Simulation summary

Formula & Space group & Theory & Volume [Å³/atom] & experimental value \\
\hline
Cs3MgCl5 & I4/mcm, #140 & r2SCAN+rVV10 & 33.8 & - \\
KSnP & P63mc, #186 & r2SCAN+rVV10 & 29.3 & - \\
Rb2CoI4 & P21/m, #11 & PBE & 46.4 & volume 43.51 Å³/atom (diffraction) \\
Mn2VO5 & C2/c, #15 & r2SCAN+U & 10.4 & - \\